A freestanding sheet of Mo2SeTe3 (uniaxial strain of +1% in the sheet plane, transverse to the shortest primitive vector) was studied in Stillinger-Weber (force field), where its energy relative to the unstrained cell equals 0.928 meV/atom and its uniaxial stress, positive in tension equals 0.837 N/m.

Within PBE, FePd3B2 (Fmm2) (remark: not the ground state) is found to have a density of states within about 0.2 eV of the Fermi level of 0.672 states/eV per atom, a spin polarisation near the Fermi level of -41.58 % and a largest spin moment on one atom of 2.562 μB.

Within MACE-MPA-0 (machine-learned potential), LiBiTi2O6 (P4/mmm) is found to have a formation energy of -2.49 eV per atom.

RbCuVN2 (P-4m2) was studied in PET-OMat-S (machine-learned potential), where its volume equals 16.4 Å³ per atom.

Cd8S5Se3 (P3m1) was studied in PBE+D3(BJ), where its hole mass (harmonic mean over directions) equals 0.332 m_e.

Measurements on K3PS4 (Pnma) find a volume of 26.93 Å³/atom (diffraction). K3PS4 (I-42m) was studied in PET-MAD-S 1.6+D3(BJ) (machine-learned potential), where its volume equals 32.8 Å³ per atom.

Within PBE, HfSnO4 (Cmmm) (-0.5% strain applied along the [010] axis) is found to have an energy relative to the unstrained cell of 0.432 meV/atom and a uniaxial stress, positive in tension of -1.893 GPa.

Within SevenNet-l3i5 (machine-learned potential), ScInN2 (C2/m) is found to have a lowest optical phonon at the zone centre (negative if imaginary) of 107.5 cm⁻¹.